Computed values

formula, symmetry, theory, volume per atom [Å³/atom], lab value
SrCO3, R3m, r2SCAN+rVV10, 12.5, SrCO3 (Pnma): volume = 12.84 Å³/atom (diffraction)